Computed values

| Formula | Space group | Case | Method | Result | experiment |
|---|---|---|---|---|---|
| IrRhCu2 | P4mm | - | DFT-r2SCAN | density 13.65 g/cm³; mean distance to the nearest neighbour 2.560 Å; lattice constant a 2.700 Å; lattice constant c 7.044 Å; mean distance from the Rh site to its 12 nearest neighbours 2.654 Å | - |
| C2 Zr3 | R-3m | - | DFT-r2SCAN | density 6.287 g/cm³; mean distance to the nearest neighbour 2.290 Å; lattice constant a 3.341 Å; lattice constant c 24.41 Å; mean distance from the Zr site to its first shell of neighbours 2.328 Å | - |
| wurtzite zinc(II) selenide | - | - | DFT-r2SCAN | density 5.269 g/cm³; mean distance to the nearest neighbour 2.453 Å; lattice constant a 3.998 Å; lattice constant c 6.573 Å; shortest distance from Zn to another atom 2.453 Å | density = 5.26 g/cm³ (wurtzite, 300 K), a = 3.98, c = 6.53 Å (wurtzite) |
| BaCu2Se2 | P-3m1 | - | DFT-HSE06 | density 6.061 g/cm³; mean distance to the nearest neighbour 2.660 Å; lattice constant a 4.273 Å; lattice constant c 7.316 Å; mean distance from the Ba site to its 6 nearest neighbours 3.214 Å | - |
| Cr2 Ta1 W1 | Fm-3m | - | DFT-r2SCAN | density 13.81 g/cm³; mean distance to the nearest neighbour 2.636 Å; lattice constant a 6.087 Å; mean distance from the Ta site to its 8 nearest neighbours 2.636 Å | - |
| potassium selenide | Pnma | - | DFT-r2SCAN | density 2.553 g/cm³; mean distance to the nearest neighbour 3.266 Å; lattice constant a 8.229 Å; lattice constant b 5.036 Å; lattice constant c 9.866 Å; mean distance from the Se site to its 7 nearest neighbours 3.316 Å | K2Se (cubic, Fm-3m): density = 2.29 g/cm³ (298 K) |
| CaAuP | P63/mmc | - | DFT-PBEsol | density 7.318 g/cm³; mean distance to the nearest neighbour 2.672 Å; lattice constant a 4.230 Å; lattice constant c 7.849 Å; mean distance from the P site to its 3 nearest neighbours 2.442 Å | a = 4.245, c = 7.87 Å (diffraction) |
| ordered Sc0.5Ga0.5N | P-3m1 | - | DFT-r2SCAN | density 5.666 g/cm³; mean distance to the nearest neighbour 2.179 Å; lattice constant a 3.101 Å; lattice constant c 15.06 Å; mean distance from the Ga site to its 6 nearest neighbours 2.155 Å | - |
| BaPb3-type yttrium trialuminide | - | - | DFT-r2SCAN | density 3.633 g/cm³; mean distance to the nearest neighbour 2.821 Å; lattice constant a 6.205 Å; lattice constant c 20.95 Å; shortest distance from Al to another atom 2.695 Å | a = 6.195, c = 21.137 Å (BaPb3 type, X-ray powder diffraction); YAl3 (hexagonal, high-temperature): density = 3.6 g/cm³ |
| Ag2 Br3 Cl1 Cs1 Tl1 | P1 | - | DFT-r2SCAN | density 4.921 g/cm³; mean distance to the nearest neighbour 2.664 Å; lattice constant a 6.777 Å; lattice constant b 7.060 Å; lattice constant c 7.279 Å; mean distance from Ag to its 2 nearest neighbours 2.475 Å | - |
| tungsten | Pm-3n | (001) plane strained biaxially by +0.75% | DFT-r2SCAN | density 18.71 g/cm³; mean distance to the nearest neighbour 2.607 Å; shortest distance from W to its first shell of neighbours 2.518 Å; longest distance from W to its first shell of neighbours 3.112 Å; strain normal to the (001) plane -0.353 % | unstrained W (β (A15, Cr3Si type), Pm-3n): density = 19.1 g/cm³ (pycnometric) |
| Be1 Cd3 Se1 Te3 | Cm | - | DFT-r2SCAN | density 5.559 g/cm³; mean distance to the nearest neighbour 2.577 Å; lattice constant a 16.16 Å; lattice constant b 4.395 Å; lattice constant c 7.633 Å; β of the conventional cell 117.1 ° | - |